{"formula": "scheelite strontium tungstate (001)", "case": "8.9 Å film", "xc": "PBEsol", "ionization energy [eV]": 7.25}
{"formula": "PtTe2", "case": "sheet", "xc": "PBE", "ionization energy [eV]": 4.77}
{"formula": "SiGe (11-20)", "sg": "P3m1", "case": "3.9 Å film, hydrogen-capped", "xc": "PBEsol", "ionization energy [eV]": 4.97}
{"formula": "Sb3GaSe4Te2", "sg": "Cm", "case": "atomically thin sheet, 2 layers", "xc": "r²SCAN+D3(BJ)", "remark": "doubtful", "ionization energy [eV]": 4.81}
{"formula": "Ge", "sg": "I4/mmm", "case": "(100) surface, 10.3 Å film, hydrogen-capped", "xc": "LDA", "ionization energy [eV]": 4.61}
{"formula": "ScAlPAs (100)", "sg": "Pmn21", "case": "6.1 Å film", "xc": "r2SCAN", "ionization energy [eV]": 4.87}
{"formula": "Sn5S7Se3", "sg": "Cm", "case": "atomically thin sheet, 2 layers", "xc": "vdW-DF-cx", "remark": "doubtful", "ionization energy [eV]": 6.15}
{"formula": "Bi2O2Se", "sg": "I4/mmm", "case": "(101) surface, 3.7 Å film", "lab value": "Bi2O2Se (I4/mmm): ionisation energy 5.1 eV (n-type, valence band level)", "xc": "PBE", "ionization energy [eV]": 5.13}
{"formula": "gold monobromide", "sg": "P42/ncm", "case": "atomically thin sheet, 5 layers", "xc": "HSE06@PBE", "ionization energy [eV]": 5.78}
{"formula": "WZ indium(III) phosphide (10-10)", "case": "10.7 Å film", "lab value": "InP (phase not stated): ionisation energy 5.69 eV (photothreshold)", "xc": "PBE", "ionization energy [eV]": 5.04}
{"formula": "3R-tungsten disulphide", "case": "atomically thin sheet, 1 layer", "lab value": "WS2 (R3m): ionisation energy 5.74 eV (film, 1 layer)", "xc": "r²SCAN+rVV10", "ionization energy [eV]": 5.89}
{"formula": "Cu2GaBS4 (100)", "sg": "I-4", "case": "5.1 Å film", "xc": "PBE+D3(BJ)", "ionization energy [eV]": 5.61}
{"formula": "Mg3P2", "sg": "P-3m1", "case": "(11-20) surface, 12.4 Å film", "xc": "HSEsol", "ionization energy [eV]": 4.71}
{"formula": "indium gallium arsenide (In2Ga3As5)", "sg": "C2", "case": "(100)-oriented surface, 9.2 Å film", "xc": "PBEsol", "ionization energy [eV]": 4.68}
{"formula": "Al2PAs (11-20)", "sg": "P3m1", "case": "5.9 Å film", "xc": "PBE+D4", "ionization energy [eV]": 5.62}
{"formula": "Sn2CGe (11-20)", "sg": "R3m", "case": "7.8 Å film", "xc": "PBE", "ionization energy [eV]": 4.12}